DFT results

1. CuBS2 in I-42d, +2% biaxial strain in the (110) plane: PET-OMat-S (machine-learned potential) volume 14.6 Å³/atom
2. rhombohedral In2O3, +0.75% (11-20) biaxial strain: PET-OMAD-S+D3(BJ) (machine-learned potential) volume 12.7 Å³/atom [measured: unstrained In2O3 (R-3c): volume 12.61 Å³/atom (diffraction)]
3. Mg2Cd2SSe3 in P3m1, +1% (11-20) biaxial strain: DFT-PBEsol volume 26.5 Å³/atom
4. Fe6Al3VSi2 in Cmmm: PET-OMat-S (machine-learned potential) volume 11.2 Å³/atom
5. Zr4O in Pm-3m: MACE-MPA-0 (machine-learned potential) volume 19.0 Å³/atom
6. Sn6Si3Ge in R3m, under 1.5 GPa pressure: PET-OMAD-S (machine-learned potential) volume 27.9 Å³/atom
7. AlB2P2As in I-4m2, +2% biaxial strain in the (001) plane: SCAN volume 15.5 Å³/atom
8. β-ZrMo2O8: PET-OMAD-S (machine-learned potential) volume 12.9 Å³/atom [measured: volume 13.00 Å³/atom (diffraction)]
9. Au2SnSb in R-3m: DFT-HSE06 volume 23.1 Å³/atom
10. PbSiC in Imm2: rMS-RPBEl volume 19.1 Å³/atom
11. CdHgC4N4Se3S in P1: DFT-PBEsol volume 23.0 Å³/atom
12. NaLiCdSnTe4 in I-4: rVV10 volume 36.3 Å³/atom
13. Cu2HgGeS2Se2 in Fmm2: DFT-PBEsol volume 21.1 Å³/atom
14. HAlO2 in R3m: AM05 volume 7.8 Å³/atom [measured: HAlO2 (Pnma): volume 7.38 Å³/atom (diffraction)]
15. MgTaIrZn in F-43m: r²SCAN+rVV10 volume 15.4 Å³/atom
16. Zr3N2 in R-3m: PET-OMat-S (machine-learned potential) volume 14.6 Å³/atom